Formula & Symmetry & Case & Theory & Remark & Maximum zone-center phonon frequency (no LO-TO splitting) [cm^-1] & experiment \\
\hline
Cd2Ge2AsP2Sb & #5 & lattice fixed to that of Cd2Sn2AsP2Sb & DFT-PBEsol & without LO-TO splitting & 278 & - \\
MoPt2-type VPt2 & Immm & -1% biaxial strain in the (001) plane & DFT-HSE06 & without LO-TO splitting & 250 & - \\
NaGeAs & #186 & - & DFT-PBEsol & without LO-TO splitting & 270 & - \\
NbPd2 & Immm & at 2 GPa & DFT-PBEsol & without LO-TO splitting & 204 & - \\
MoCo2 & #63 & external pressure of 20 GPa & DFT-r2SCAN & without LO-TO splitting & 333 & - \\
MoTaCN & #157 & - & PET-OMat-S (machine-learned potential) & without LO-TO splitting & 752 & - \\
disodium cyanamide & #12 & - & GAM & without LO-TO splitting & 2106 & - \\
Ti2WIn & #123 & +3% uniaxial deformation along [110] & DFT-PBEsol & without LO-TO splitting & 290 & - \\
MgZnSi2N4 & #82 & - & DFT-PBEsol & without LO-TO splitting & 870 & - \\
orthorhombic mercury(II) oxide & - & - & PET-OMAD-S+D3(BJ) (machine-learned potential) & without LO-TO splitting & 576 & - \\
Au2CaSiS4 & Pmn21 & - & PET-MAD-S 1.6 (machine-learned potential) & without LO-TO splitting & 537 & - \\
Li3NbS3Te & #160 & - & DFT-r2SCAN & without LO-TO splitting & 477 & - \\
SrBi2O6 & P-31m & at 12 GPa & DFT-r2SCAN & without LO-TO splitting & 641 & - \\
antimony(III) telluride & #11 & - & DFT-r2SCAN & without LO-TO splitting & 168 & Sb2Te3 (rhombohedral, R-3m): highest zone-centre phonon = 165 cm⁻¹ (Raman spectroscopy) \\
LiThNSe & R-3m & +6.75% shear strain between [11-20] and [1-100] & DFT-r2SCAN & without LO-TO splitting & 568 & - \\
MgCd2Se2Te & #8 & - & DFT-PBEsol & without LO-TO splitting & 276 & - \\
aluminum monotelluride & #225 & -0.75% uniaxial deformation along [001] & vdW-DF-C09 & without LO-TO splitting & 154 & - \\
Ag2PbBr4 & C2/m & -0.75% biaxial strain in the (010) plane & DFT-HSE06 & without LO-TO splitting & 152 & - \\
Ga4PAs2Sb & P-42m & - & DFT-r2SCAN & without LO-TO splitting & 329 & - \\
MgRu2Ge2 & I4/mmm & - & MACE-MPA-0 (machine-learned potential) & without LO-TO splitting & 263 & - \\
HfGa5 & #65 & - & DFT-HSE06 & without LO-TO splitting & 211 & - \\
CaCu2SiS4 & #121 & - & DFT (LDA) & without LO-TO splitting & 528 & - \\
CaHfIrAl & #216 & - & DFT-PBEsol & without LO-TO splitting & 309 & - \\
RbTaF3 & #221 & -0.75% (001) biaxial strain & PET-OMAD-S (machine-learned potential) & without LO-TO splitting & 470 & - \\
CrB-type YGe & - & -2.4% uniaxial deformation along [100] & optB88-vdW & without LO-TO splitting & 202 & - \\
Lu3GaAlN5 & #107 & lattice fixed to that of Sc3GaAlN5 & DFT-r2SCAN & without LO-TO splitting & 857 & - \\
NbMnTe4 & #10 & lattice fixed to that of IrMnTe4 & r²SCAN+rVV10 & without LO-TO splitting & 231 & - \\
MgTiRuIr & #216 & +2% (111) biaxial strain, out-of-plane dimension fixed & DFT-r2SCAN & without LO-TO splitting & 336 & - \\
BiNbO4 & C2/c & +2% biaxial strain in the (001) plane, other dimensions held & DFT-r2SCAN & without LO-TO splitting & 759 & unstrained BiNbO4 (Pnna): highest zone-centre phonon = 894 cm⁻¹ (powder, Raman scattering at room temperature) \\
NaBeP & P-6m2 & - & DFT-PBEsol & without LO-TO splitting & 662 & - \\
Ti2NbB2 & #127 & - & PET-MAD-S 1.6 (machine-learned potential) & without LO-TO splitting & 725 & - \\
A15 vanadium-gallium & - & - & HSE12s & without LO-TO splitting & 274 & - \\